DFT results

CaFCl (space group P63/mmc), +2% biaxial strain in the (11-20) plane, other dimensions held by PBE → theoretical band gap 5.44 eV
BaSrHf2O6 (space group P4/mmm) by r²SCAN → theoretical band gap 4.25 eV
Cs2BaSnI6 (space group P4/m), +0.5% biaxial strain in the (001) plane by HSE06@PBE → theoretical band gap 2.16 eV
C2 Co3 Hf1 (space group P6/mmm) by PBE → theoretical band gap 0.00 eV
Cu2 Hg1 Ni1 (space group P4/mmm) by PBE → theoretical band gap 0.00 eV
Hf1 O6 Pb2 Sn1 (space group I4mm) by PBEsol → theoretical band gap 2.36 eV
As1 In4 P3 (space group Amm2) by HSE06@PBE → theoretical band gap 1.05 eV
Hf2 Nb1 O8 Zr1 (space group Amm2), biaxial ε$_∥$ = -0.5%, (010) plane by rev-vdW-DF2 → theoretical band gap 0.00 eV
C4 Ge1 Pb3 (space group Pmm2) by LDA → theoretical band gap 0.00 eV
Pb7SnS4Se4 (space group Cmmm), -1.5% biaxial strain in the (100) plane, other dimensions held by PBE0 → theoretical band gap 0.00 eV
Mo1 Te4 Ti1 (space group P4/mmm), biaxial ε$_∥$ = -1.5%, (001) plane by HSE06 → theoretical band gap 0.00 eV
K1 Mg1 Sb1 (space group P4/nmm), biaxial ε$_∥$ = -3%, (001) plane by HSE06@PBE → theoretical band gap 2.13 eV
Ca1 O6 Ta2 (space group Fm$\bar{3}$m) by PBE → theoretical band gap 2.10 eV; vs lab value: Ca1 O6 Ta2 (phase not stated): band gap 4.0 eV
ScInN2 (space group R-3m), at 8 GPa by PBEsol → theoretical band gap 1.84 eV
monoclinic HfO$_2$ (space group P2$_1$/c), biaxial ε$_∥$ = -1.5%, (001) plane by PBEsol → theoretical band gap 3.99 eV; vs lab value: unstrained HfO2 (P21/c): band gap 5.9 eV
In1 Sn1 (space group P6$_3$/mmc), (11$\bar{2}$0) in-plane biaxial strain of +1%, no out-of-plane cell relaxation by PBEsol → theoretical band gap 0.00 eV; vs lab value: unstrained In1 Sn1 (phase not stated): band gap 0 eV (a metal, no gap)
beta-SiC by GW (G0W0 from PBE) → theoretical band gap 2.16 eV; vs lab value: band gap 2.2 eV (3C, 298 K)
Al2 La1 Lu1 O6 (space group P$\bar{3}$m1), biaxial ε$_∥$ = +1.5%, (11$\bar{2}$0) plane by HSE06@PBE → theoretical band gap 5.11 eV
Fe5 Ni3 Pt2 (space group R$\bar{3}$m) by RPBE → theoretical band gap 0.00 eV
Al1 B1 Ga1 N3 (space group Amm2) by LDA → theoretical band gap 2.10 eV
Bi1 Sb1 Se2 Te1, 2D sheet by HSE06 → theoretical band gap 1.25 eV
Sc2InGaO6 (space group R3), +1% biaxial strain in the (11-20) plane by HSE06+D3(BJ)-ATM → theoretical band gap 5.36 eV
Hg2 Se2 Sn1 Te1 (space group Imm2) by PBEsol → theoretical band gap 0.00 eV
As1 Ga2 In1 P2 (space group P3m1) by PW91 → theoretical band gap 0.37 eV